First-principles data

With DFT (PBEsol), we obtain for Sb3O4Br (space group #123) a cell volume per atom of 16.2 Å³ per atom. Calculations on Al4Ba2Si3Ge (space group #115) with PBEsol+D3 yield a cell volume per atom of 21.3 Å³ per atom. Calculations on HgTe (space group #62) with PET-OMat-S+D3(BJ) (machine-learned potential) yield a cell volume per atom of 32.1 Å³ per atom. In experiments on HgTe (F-43m), the volume is 33.70 Å³/atom (diffraction). Calculations on Pt3ScLu2Li3Ge3 (space group #44) with DFT (PBEsol) yield a cell volume per atom of 15.8 Å³ per atom. With DFT (r2SCAN), we obtain for GaAl2P3 (space group P3m1) (at 1 GPa) a cell volume per atom of 20.2 Å³ per atom. Calculations on Mg2Pd2Al (space group Immm) (+0.5% uniaxial strain along [001]) with DFT (LDA) yield a cell volume per atom of 16.8 Å³ per atom. Calculations on BaIr3B2 (space group P6/mmm) with DFT (LDA) yield a cell volume per atom of 13.8 Å³ per atom. Calculations on AgW5 (space group #65) with BLYP yield a cell volume per atom of 17.0 Å³ per atom. With DFT (LDA), we obtain for Pb4GeSn3 (space group #35) a cell volume per atom of 33.6 Å³ per atom. With HISS, we obtain for NiS (space group Fm-3m) a cell volume per atom of 12.7 Å³ per atom. Experiment gives NiS (R3m) a volume of 14.02 Å³/atom (diffraction). Calculations on In2NSb (space group P3m1) with PET-OMat-S (machine-learned potential) yield a cell volume per atom of 23.2 Å³ per atom. Calculations on Cd2BN2Cl (space group #15) with DFT (PBEsol) yield a cell volume per atom of 17.3 Å³ per atom. With DFT (r2SCAN), we obtain for Ga2AgCuSe2Te2 (space group #1) a cell volume per atom of 26.0 Å³ per atom. With r2SCAN+D3(BJ)-ATM, we obtain for TiNa2TeO6 (space group #146) a cell volume per atom of 12.2 Å³ per atom. With r2SCAN+D3(BJ), we obtain for SbSBr (space group #12) a cell volume per atom of 27.2 Å³ per atom. Measurements on SbSBr (Pnma) find a volume of 26.75 Å³/atom (diffraction). With PET-MAD-S 1.6 (machine-learned potential), we obtain for In6PBi4Sb (space group #156) a cell volume per atom of 35.6 Å³ per atom. With MACE-MPA-0 (machine-learned potential), we obtain for AlCd3ScO6 (space group #160) (at a pressure of 4 GPa) a cell volume per atom of 13.4 Å³ per atom. Calculations on Au2CaP (space group #8) with TM yield a cell volume per atom of 21.3 Å³ per atom. With vdW-DF-cx, we obtain for VSi4C5 (space group #156) a cell volume per atom of 10.6 Å³ per atom. With r2SCAN+rVV10, we obtain for FeCoScGe2 (space group #119) (-1.5% equibiaxial strain in (001)) a cell volume per atom of 14.3 Å³ per atom. Calculations on MgZrAg (space group P4/nmm) with DFT (LDA) yield a cell volume per atom of 19.3 Å³ per atom. Calculations on orthorhombic InS (space group #58) with DFT (r2SCAN) (remark: doubtful: it relaxed to a cell whose proportions differ from the given one's by over 8%) yield a cell volume per atom of 24.9 Å³ per atom. Measurements on it find a volume of 23.29 Å³/atom (diffraction). Calculations on W2TaMo3 (space group P4mm) with DFT (LDA) yield a cell volume per atom of 15.5 Å³ per atom. Calculations on AuCd-type PtMo (under uniaxial strain of -0.5% in the [001] direction) with DFT (r2SCAN) yield a cell volume per atom of 15.1 Å³ per atom.